{"formula": "AlGa₂B₂As₅", "sg": "Imm2", "xc": "PBEsol", "directionally averaged hole effective mass (harmonic mean) [m₀]": 0.194}
{"formula": "MgCu2ZnO4", "sg": "Pmm2", "xc": "r2SCAN+D3(BJ)", "electronic DOS in a window of about ±0.2 eV centered on the Fermi energy [states/eV per atom]": 0.283}
{"formula": "Ga₂Mo₃", "sg": "P4/mbm", "xc": "rev-vdW-DF2", "calculated Eg [eV]": 0.00}
{"formula": "Al₅N₃As₂", "sg": "Cm", "xc": "SOGGA", "electronic DOS in a window of about ±0.2 eV centered on the Fermi energy [states/eV per atom]": 0.110}
{"formula": "Ni₃CoPtFe₅", "sg": "P4mm", "case": "-1.6% biaxial strain in the (001) plane", "xc": "PBEsol", "strain perpendicular to the (001) plane [%]": 1.927}
{"formula": "SnSiO₄", "sg": "Pmma", "xc": "PBEsol", "volume per atom [A^3/atom]": 22.2}
{"formula": "AuCuRb₂C₄", "sg": "P4/mmm", "xc": "PET-MAD-S 1.6+D3(BJ) (machine-learned potential)", "c44 [GPa]": 0.85, "ν_VRH": 0.303}
{"formula": "Ag₃Ni₅", "sg": "Cmmm", "xc": "HSE06", "remark": "doubtful", "enthalpy of formation [eV per atom]": 0.10}
{"formula": "TlInF₆", "sg": "R-3", "xc": "N12-SX", "calculated min. direct gap [eV]": 4.445}
{"formula": "WTl₂Br₆", "sg": "Fm-3m", "case": "-3% biaxial strain in the (111) plane, other dimensions held", "xc": "PBEsol", "electronic DOS in a window of about ±0.2 eV centered on the Fermi energy [states/eV per atom]": 0.902, "elastic strain energy [meV/atom]": 9.666, "average in-plane stress (tensile positive) [GPa]": -2.028}
{"formula": "La₃AsS₃", "sg": "P2₁/m", "case": "+1.6% uniaxial strain along [001]", "xc": "HSE06", "calculated Eg [eV]": 0.84}
{"formula": "HgPb₃S₄", "sg": "P1", "xc": "PBEsol", "volume per atom [A^3/atom]": 25.2}
{"formula": "C₁₀H₆F₆N₂O₂", "sg": "P-1", "xc": "r2SCAN+D3(BJ)", "volume per atom [A^3/atom]": 9.8, "experiment": "volume = 10.64 Å³/atom (294 K, diffraction)"}
{"formula": "Y4CoPtPd", "sg": "P2/m", "xc": "PBEsol", "Debye temperature derived from elastic moduli [K]": 238.3}
{"formula": "Al₄Cu₂Ru", "sg": "Cmmm", "xc": "MACE-MPA-0 (machine-learned potential)", "remark": "without LO-TO splitting", "highest Γ-point phonon frequency [1/cm]": 355}
{"formula": "HfZr2PtSe8", "sg": "Pm", "xc": "r2SCAN+D3(BJ)", "crystallographic density Dx [g/cc]": 6.782, "mean nearest-neighbour distance [angstrom]": 2.603}